Sr2Zn6Ga3, (10-10) thin film, ~13 Å thick, indexed on the ordered crystal's axes, outermost Ga replaced by Tl by PBEsol => computed VBM–CBM gap 0.00 eV
VNb4O12 (P1), Mo-for-Nb substitution (Mo_Nb) (site 2 of 4), on 1 of 8 sublattice sites by HSE06 => computed largest gap near EF 2.176 eV, computed energy of the lowest unoccupied state relative to the highest occupied state 2.176 eV, M_tot per cell 3 Bohr magnetons, largest local magnetic moment (spin contribution) 1.579 Bohr magnetons
LaRu2Sb2, (101) thin film, ~8 Å thick, indexed on the ordered crystal's axes, outermost Sb replaced by As by MS0 (remark: doubtful) => work function Φ 4.51 eV
(11-20)-oriented CoNi4Cu3 surface (P3m1), 4.9 Å thin film by SOGGA => electronic DOS in a window of about ±0.2 eV centered on the Fermi energy 1.333 states/eV per atom, spin polarisation of the electronic states near the Fermi level -74.95 %, largest local magnetic moment (spin contribution) 1.883 Bohr magnetons
VPd6Cu5 (Cmmm), (010) surface, 17.5 Å film by PBEsol => electronic DOS in a window of about ±0.2 eV centered on the Fermi energy 0.561 states/eV per atom
B2 ScIr (Pm-3m), neutral vacancy on the Ir sublattice (VIr), 32 atoms/cell by LDA (remark: doubtful) => M_tot per cell 0.001 Bohr magnetons, largest local magnetic moment (spin contribution) 0.000 Bohr magnetons
CoPtSi (F-43m) by HSE06 => electronic DOS in a window of about ±0.2 eV centered on the Fermi energy 0.286 states/eV per atom, avg. Fermi velocity vF 10.18 10⁵ m/s
CaSnO3 (R-3) by LDA => average volume per atom 13.0 Å3/atom; vs experimental value: volume 13.29 Å³/atom (diffraction)